DFT results

Compound & Symmetry & System & expt. & Method & Ionization potential [eV] \\
\hline
(10-14) Ge2TeSe surface & R-3m & Ge2TeSe-terminated, with Ge2TeSe beneath, from the bulk band edges & - & DFT (r2SCAN) & 4.07 \\
(010) SrAlB3O7 surface & Cmme & B-terminated, with O beneath, from the bulk band edges & - & hybrid DFT (HSE06) & 9.40 \\
(101) Ba2Si surface & Pnma & BaSi-terminated, with Ba beneath, from the bulk band edges & - & hybrid DFT (HSE06) & 2.34 \\
SiO2 & P6222 & (10-11) surface, ending in O over Si, from the bulk band edges & SiO2 (amorphous): ionisation energy 9.4 eV & hybrid DFT (HSE06) & 9.00 \\
(0001) YScO3 surface & R-3 & Sc-terminated, with 3 O beneath, from the bulk band edges & - & hybrid DFT (HSE06) & 4.87 \\
(100) Ba2V2Te2O11 surface & P2_1/m & terminated by O (out of VO), with O, V (out of VO) and O beneath, from the bulk band edges & - & DFT (r2SCAN) & 8.22 \\
(100) orthorhombic SnS surface & Pnma & Sn-terminated, with S beneath, from the bulk band edges & ionisation energy 4.71 eV (single crystal, (100) face, XPS valence band edge and secondary electron cutoff) & hybrid DFT (HSE06) & 4.64 \\
(010) RbAgUS3 surface & Cmcm & Rb-terminated, with 2 S beneath, from the bulk band edges & - & r2SCAN+rVV10 & 2.51 \\
(001) orthorhombic LaScO3 surface & Pnma & terminated by 2 O, with O beneath, from the bulk band edges & - & DFT (r2SCAN) & 5.86 \\
(10-1) BaYAgO3 surface & P2_1/m & O-terminated, with YO beneath, from the bulk band edges & - & DFT (r2SCAN) & 4.21 \\
CaFeGaO4 & Cmcm & (010) surface, ending in half a plane of O over FeGa, from the bulk band edges & - & r2SCAN+U & 8.01 \\
(110) Zn4Se3S surface & P-43m & Zn2SeS-terminated, with Zn2Se2 beneath, from the bulk band edges & - & hybrid DFT (HSE06) & 6.34 \\
(001) FeMo2S4 surface & C2/c & terminated by a half layer of Fe, with S beneath, from the bulk band edges & - & DFT (r2SCAN) & 3.82 \\
(100) TiSi2O6 surface & C2/c & O-terminated, with Ti beneath, from the bulk band edges & - & hybrid DFT (HSE06) & 9.22 \\
(21-3) Y4Zr3O12 surface & P-1 & Y2ZrO6-terminated, with Zr beneath, from the bulk band edges & - & hybrid DFT (HSE06) & 6.53 \\
(11-20) 3R delafossite YCuO2 surface & - & YCuO2-terminated, with YCuO2 beneath, from the bulk band edges & - & DFT (r2SCAN) & 4.15 \\
LaF3 & P-3c1 & (10-10) surface, ending in F over LaF, F and F, from the bulk band edges & LaF3 (P-3c1): ionisation energy 11.7 eV (film, ultraviolet photoemission threshold) & hybrid DFT (HSE06) & 9.13 \\
stannite Cu2MnSnSe4 & I-42m & (110) surface, ending in Cu2Se2 over MnSnSe2, from the bulk band edges & - & DFT (r2SCAN) & 5.48 \\
(01-12) K4CdCl6 surface & R-3c & Cl-terminated, with K beneath, from the bulk band edges & - & hybrid DFT (HSE06) & 8.37 \\
(110) Sr3Ru2O9 surface & P-1 & O-terminated, with Sr2O4, O and 2 O beneath, from the bulk band edges & - & DFT (r2SCAN) & 5.16 \\
(10-2) RbBa2(N3)5 surface & P2/c & N-terminated, with N and Ba beneath, from the bulk band edges & - & hybrid DFT (HSE06) & 6.33 \\
(100) Ni2V2O7 surface & P2_1/c & O-terminated, with O beneath, from the bulk band edges & - & r2SCAN+U & 8.51 \\
(010) ZrCl4 surface & P2/c & terminated by 2 Cl, with Zr beneath, from the bulk band edges & - & hybrid DFT (HSE06) & 8.99 \\
Cs2MnSnTe4 & Fddd & (011) surface, ending in Cs over Te, from the bulk band edges & - & r2SCAN+rVV10 & 4.05 \\